compound & symmetry & theory & remark & static relative permittivity & measured \\
\hline
scandium tellurate & No. 150 & r²SCANh & - & 14 & - \\
Mn5V4O12 & C2/c & r²SCAN+U, with HSE06's ε∞ & - & 18 & - \\
scandium aluminate & No. 148 & r2SCAN & - & 15 & - \\
Cs2TeO3 & P321 & HSE06 & - & 11 & - \\
Ca2Sb2O7 & Imma & r2SCAN & - & 17 & - \\
Na$_{2}$In$_{2}$GeSe$_{6}$ & No. 9 & r²SCAN+rVV10 & - & 9 & - \\
rynersonite (calcium metatantalate) & - & HSE06 & - & 41 & CaTa2O6 (phase not stated): static permittivity = 21.2 (microwave dielectric ceramic) \\
magnesium hafnate & No. 161 & r2SCAN & - & 16 & - \\
ScMoO$_{4}$ & No. 60 & r²SCAN, with HSE06's ε∞ & - & 36 & - \\
gamma-iron orthosilicate & - & r²SCAN+U, with HSE06's ε∞ & - & 10 & Fe2SiO4 (Pnma): static permittivity = 8.8 (along c, two-terminal capacitance at 1 MHz) \\
Li2Ga7 & R3m & r2SCAN & - & 31 & - \\
Sr4V4O11 & Cmmm & r²SCAN+U, with HSE06's ε∞ & relaxed again into space group C2/m & 28 & - \\
perovskite strontium cerate & - & PBEsol & - & 27 & - \\
Cs$_{2}$Fe$_{2}$ZrMo$_{6}$O$_{24}$ & No. 2 & r²SCAN+U, with HSE06's ε∞ & - & 10 & - \\
LiFeGe$_{2}$O$_{6}$ & No. 15 & r²SCAN+U, with HSE06's ε∞ & - & 10 & - \\
SrCa2O3 & P-3m1 & r²SCAN0 & - & 14 & - \\
PbNd2Si2Se8 & C2/c & r²SCAN+rVV10 & - & 16 & - \\
hexagonal yttrium indium oxide & No. 185 & r²SCANh & - & 12 & static permittivity = 10 (hexagonal, 298 K, impedance analysis) \\
lead(II,IV) oxide & No. 55 & r2SCAN & - & 23 & Pb3O4 (P42/mbc): static permittivity = 17.8 \\
TlBrCl & Fmm2 & HSEsol & - & 11 & - \\
Li$_{3}$Co$_{2}$GaO$_{6}$ & No. 164 & r²SCAN+U & - & 13 & - \\
Mg3Al2N4 & C2/c & r²SCANh & - & 15 & - \\
SrZn$_{2}$O$_{3}$ & No. 71 & HSE06 & - & 24 & - \\
BiRuTe & No. 14 & r²SCAN+rVV10 & - & 37 & - \\